Computed values

LaY2TaO7 in Cmcm was studied in hybrid DFT (HSE06), where its theoretical band gap equals 5.31 eV. SrY2H8 in Immm was studied in hybrid DFT (HSE06), where its theoretical band gap equals 1.70 eV. Within hybrid DFT (HSE06), ZnHf4N2S in P-6m2 is found to have a theoretical band gap of 0.00 eV. Within hybrid DFT (HSE06), RbAgPuCl5 in C2/c is found to have a theoretical band gap of 3.50 eV. Within hybrid DFT (HSE06), Ba3Lu2Zn5O11 in F-43m is found to have a theoretical band gap of 3.94 eV. Measurements on NbSbO4 (Pna21) find a band gap of 3.1 eV (powder, diffuse reflectance). Within GW (G0W0@r2SCAN), stibiocolumbite (NbSbO4) is found to have a theoretical band gap of 4.15 eV. Tl2ErInI6 in R3 was studied in hybrid DFT (HSE06) (remark: 4f levels left out), where its theoretical band gap equals 3.16 eV. Within DFT (r2SCAN), Hf6Pd7Al16 in Fm-3m is found to have a theoretical band gap of 0.00 eV.